Calculated properties

crystal  symmetry  case  theory  remark  result  experimental value
alpha-quartz GeO2  P3221  -  HSE06 hybrid DFT  -  calculated lowest direct bandgap 5.162 eV  band gap 6.6 eV (hexagonal, quartz type)
tetragonal TiMoAl2  P4/mmm, tetragonal  -  PET-OMat-S (machine-learned potential)  without LO-TO splitting  top zone-centre optical mode 303 cm⁻¹  -
trigonal ordered Ge0.875Si0.125  P3m1, trigonal  -  GFN1-xTB (tight binding)  without LO-TO splitting  top zone-centre optical mode 314 cm⁻¹  -
diamond cubic elemental silicon  -  -  HSE03  -  calculated Eg 1.00 eV  band gap 1.12 eV (adamantine, 300 K)
In5PSb4  R3m  -  PET-OMat-S (machine-learned potential)  -  V/N 34.5 A^3/atom  -
tetragonal KBiTiO4  P4/nmm, tetragonal  -  AM05  without LO-TO splitting  top zone-centre optical mode 861 cm⁻¹  -
trigonal In2Al4AsPSb4  P3m1, trigonal  -  PET-OMAD-S+D3(BJ) (machine-learned potential)  -  C44 20.54 GPa; polycrystalline Poisson's ratio ν (Hill average) 0.316; estimated Vickers hardness (empirical correlation) 3.538 GPa; polycrystalline longitudinal elastic wave velocity vl 4.288 km/s; S-wave velocity of the polycrystalline material 2.224 km/s; Debye temperature (elastic) 246.5 K  -
rhombohedral CdAl4As4S  R3m, rhombohedral  -  PET-OMat-S (machine-learned potential)  -  V/N 24.0 A^3/atom  -
monoclinic MnNi3F8  P2/m, monoclinic  under biaxial strain of -2.4% in the (001) plane  HSE06 hybrid DFT  -  calculated Eg 4.18 eV  -
B1 zirconium(III) nitride  -  -  AM05  -  C44 124.8 GPa  C44 138 GPa (295 K, neutron scattering)
orthorhombic Zn2MnGe2  Imm2, orthorhombic  -  PET-OMat-S (machine-learned potential)  without LO-TO splitting  top zone-centre optical mode 244 cm⁻¹  -
tetragonal Cr2Tl  I4/mmm, tetragonal  under biaxial strain of +3% in the (001) plane  DFT-LDA  -  calculated Eg 0.00 eV  -
Hf2CAs  R-3m  -  r2SCAN meta-GGA  -  calculated Eg 0.00 eV  -
SiGe  P3m1  -1% uniaxial strain along [0001]  r2SCAN meta-GGA  -  V/N 21.3 A^3/atom  -
monoclinic TiSiN2O  Cc, monoclinic  under biaxial strain of +2.4% in the (001) plane  DFT (PBEsol)  without LO-TO splitting  top zone-centre optical mode 916 cm⁻¹  -
cubic ScMg  Pm-3m, cubic  at the lattice parameters of CeMg  SCAN  -  density of states N(E) averaged over approximately EF ± 0.2 eV 1.217 states/eV per atom; average Fermi velocity 3.607 10⁵ m/s  -